Calculated properties

PBEsol run on Y₃Sc₂InSb₆ (P3m1, #156) finished: formation energy per atom = -0.87 eV atom⁻¹
PBEsol run on SrNdV₂O₅ (P4/mmm, #123) finished: formation energy per atom = -2.77 eV atom⁻¹
LDA run on LaPt₂GeGa (Pmm2, #25) (remark: doubtful: it includes the strain energy of another functional's geometry) finished: formation energy per atom = -0.99 eV atom⁻¹
PBEsol run on HfTa2Si6 (C222) finished: formation energy per atom = -0.59 eV atom⁻¹
LDA run on BaSrSn2S6 (P-6m2) (remark: doubtful: it includes the strain energy of another functional's geometry) finished: formation energy per atom = -1.10 eV atom⁻¹
r²SCAN run on Al₄SnSiO₁₀ (Amm2, #38) finished: formation energy per atom = -2.87 eV atom⁻¹
PBEsol run on TaO2Cl (P4/mmm) finished: formation energy per atom = -2.25 eV atom⁻¹
MACE-MPA-0 (machine-learned potential) run on AgCu₂Sn (P3m1, #156) finished: formation energy per atom = 0.22 eV atom⁻¹
PET-MAD-S 1.6 (machine-learned potential) run on Sn₅C₄Ge (R3m, #160) (remark: doubtful: it relaxed to a cell whose proportions differ from the given one's by over 8%) finished: formation energy per atom = 0.72 eV atom⁻¹
LDA run on KNbO₃ (C2/m, #12) (remark: doubtful: it includes the strain energy of another functional's geometry) finished: formation energy per atom = -2.82 eV atom⁻¹ [measured: KNbO3 (orthorhombic perovskite, Amm2): formation enthalpy -1336 kJ/mol (powder, 298 K, oxide melt solution calorimetry with thermochemical cycle)]
PBEsol run on TaVS₅ (I4mm, #107) (remark: doubtful: it includes the strain energy of another functional's geometry) finished: formation energy per atom = -0.42 eV atom⁻¹
PBE run on Er₄PrNi₃Al₁₂ (R3̄m, #166) finished: formation energy per atom = -0.34 eV atom⁻¹